Computed values

When an Al5Co2Ta(114) slab in I4/mmm (treated as non-magnetic) is calculated with DFT-r2SCAN, the surface energy σ is 2.0 J/m2.
When La2S3 in P21/m is calculated with G0W0 with spin-orbit coupling, the computed band gap is 2.5 eV. When La2S3 (phase not stated) is measured, the band gap is 2.77 eV.
When Hf3Ba4O10 in I4/mmm is calculated with DFT-r2SCAN (remark: with a line 76% as strong at 146 cm⁻¹), the wavenumber of the most intense Raman band in the 120–400 cm⁻¹ region is 195 cm-1.
When perfluoropentacene (C22F14) in P21/c is calculated with r2SCAN+D4, the cell volume per atom is 11 A^3/atom. In the lab, it shows a volume of 11.07 Å³/atom (173 K, diffraction).
When SnTi3O8 in P2/m is calculated with DFT-r2SCAN, the highest Γ-point phonon frequency without LO–TO splitting is 799 cm-1.
We ran DFT-r2SCAN on the (021) surface of SrY2F8 in C2/m and found that its surface energy σ is 0.7 J/m2.
We ran r2SCAN+rVV10 on Cd2SnGeP4 in I-4 and found that its lattice contribution to the thermal conductivity at 300 K, maximized over direction (Boltzmann equation, r2SCAN functional) is 13.70 W m⁻¹ K⁻¹.
We ran DFT-r2SCAN on the (21-32) surface of Fe3AlSi2 in P6/mmm and found that its surface energy σ is 2.2 J/m2.